- ordered W₀.₅Mo₀.₅Se₁.₂₅Te₀.₇₅ (P3m1), -3% strain applied along the [112̄0] axis: rev-vdW-DF2 elastic strain energy 10.73 meV per atom, stress along the uniaxial loading direction (positive for tension) -5.266 GPa
- MnFePt₂ (I4̄m2): PBE D(E) averaged from about 0.2 eV below to about 0.2 eV above EF 0.647 states/eV per atom, average Fermi velocity 3.430 10⁵ m/s, spin polarisation in the vicinity of the Fermi level 52.49 %, maximum spin magnetic moment on a single atom 3.592 μB
- Ta₃Ti₂V₂C₇ (R3̄m): PET-MAD-S 1.6 (machine-learned potential) C44 201.1 GPa
- CrTaO4 (I41md): PBEsol maximum spin magnetic moment on a single atom 2.740 μB
- ordered Mg₀.₄Hg₀.₂Zn₀.₄O (R3m): PBE V/N 13 Å³ per atom
- ordered Mg₀.₅Cd₀.₂₅Zn₀.₂₅O (Pm): MACE-MPA-0 (machine-learned potential) softest optical mode frequency at q = 0 (negative if unstable) 72.32 1/cm
- BaPb2S3 (P-3m1): PBEsol computed band gap Eg 1.1 eV
- ZrAgZnC₂ (I4̄m2), (001) biaxial strain, ε = -1.6%: PBE out-of-plane strain normal to (001) 1.162 %
- ZrWMo4N6 (P3m1): PBEsol unit-cell parameter a 2.864 angstrom, cell parameter along the c axis 17.16 angstrom, mass per unit volume 10.12 g/cc, mean distance to the closest neighbouring atom 2.163 angstrom, distance from molybdenum to the closest atom in its first coordination shell 2.138 angstrom, longest Mo–neighbour distance in the first coordination sphere 2.201 angstrom
- ordered Si₀.₅Sn₀.₅ (Pm3̄m): GFN1-xTB (tight binding) total-energy difference E − E_R3̄m -79.39 meV per atom
- Ta₂Ni₃Ge (P6₃/mmc): PBE net magnetization 0.0 μ_B/atom
- ordered Mg₀.₅Zn₀.₅O (P4/mmm): PBEsol unit-cell parameter a 3.004 angstrom, cell parameter along the c axis 4.238 angstrom, mass per unit volume 5.284 g/cc, mean distance to the closest neighbouring atom 2.119 angstrom, distance from zinc to the closest atom in its first coordination shell 2.119 angstrom, longest Zn–neighbour distance in the first coordination sphere 2.124 angstrom
- WIr (P4/mmm): LAK D(E) averaged from about 0.2 eV below to about 0.2 eV above EF 0.389 states/eV per atom, average Fermi velocity 8.351 10⁵ m/s
- ZnGeSi₂O₇ (C2): LDA computed band gap Eg 3.6 eV
- orthorhombic Ca₂Ge, (001) biaxial strain, ε = -1.5%: PET-MAD-S 1.6+D3(BJ) (machine-learned potential) V/N 27 Å³ per atom [lab value: unstrained Ca2Ge (P63mc): volume = 31.39 Å³/atom (diffraction)]
- Li₂AuGa (F4̄3m): r²SCAN+D3(BJ) D(E) averaged from about 0.2 eV below to about 0.2 eV above EF 0.278 states/eV per atom, average Fermi velocity 10.99 10⁵ m/s
- Cs₂HgF₄ (I4/mmm), (001) biaxial strain, ε = +3%: LDA V/N 21 Å³ per atom
- MgGeO₂ (P4/nmm), keeping the MgSnO₂ lattice: r²SCAN+rVV10 computed band gap Eg 1.1 eV
- TiMoN2 (P4/mmm): PBE D(E) averaged from about 0.2 eV below to about 0.2 eV above EF 0.575 states/eV per atom, average Fermi velocity 5.395 10⁵ m/s
- tetragonal CsPb2Cl5 (I4/mcm), at 3 GPa: PBE0 computed band gap Eg 5.4 eV [lab value: CsPb2Cl5 (I4/mcm): optical gap = 4.27 eV (from a direct Tauc plot, at an unstated temperature, by optical absorption, on a thin single-crystal plate)]
- RuFe₂Co (P4/mmm): PBEsol E_f 0.1 eV/atom
- ZrTaSi₂ (Pmmm): PBEsol D(E) averaged from about 0.2 eV below to about 0.2 eV above EF 0.536 states/eV per atom, average Fermi velocity 5.675 10⁵ m/s
- GeZrO₃ (Pm3̄m), keeping the SnZrO₃ lattice: RPBE computed band gap Eg 1.3 eV
- cotunnite HfO₂ (Pnma), pressurized to 3 GPa: PBEsol V/N 10 Å³ per atom [lab value: HfO2 (P21/c) at ambient pressure: volume = 11.53 Å³/atom (diffraction)]
- Cs₂AgSbF₆ (Fm3̄m): PBE0@PBE computed Eg^dir 5.399 eV
- ZrMoN₂ (R3̄m): PBE V/N 11 Å³ per atom
- CaMgS₂ (R3̄m), keeping the SrMgS₂ lattice: MACE-MPA-0 (machine-learned potential) C44 25.63 GPa, Voigt-Reuss-Hill Poisson ratio ν_VRH 0.235, aggregate compressional wave velocity VP 5.688 km/s, polycrystalline shear wave velocity 3.349 km/s, Debye characteristic temperature from elastic data 391.1 K
- LiAuSe₂ (C2/c): PBE+D4 V/N 20 Å³ per atom
- ordered In₀.₅Ga₀.₅Sb (Cm), P1-type ordering: PBEsol (remark: doubtful) GH 23.31 GPa, modulus of elasticity (Hill average) 59.92 GPa, Voigt-Reuss-Hill Poisson ratio ν_VRH 0.285, HV (empirical estimate) 3.520 GPa, aggregate compressional wave velocity VP 3.710 km/s, polycrystalline shear wave velocity 2.033 km/s
- GeSi₂N₄ (Pm), +1.5% strain applied along the [010] axis: PBEsol longest Si–neighbour distance in the first coordination sphere 1.775 angstrom, ⟨ε⊥⟩ -0.294 %
- ordered W₀.₃₇₅Mo₀.₆₂₅N (Cm), (001) biaxial strain, ε = +1%: r²SCAN V/N 10 Å³ per atom
- ordered HgS₀.₅Se₀.₅ (P3m1), (0001) biaxial strain, ε = +1.2%: PBEsol elastic strain energy 1.845 meV per atom, avg. in-plane stress (+ = tension) 1.030 GPa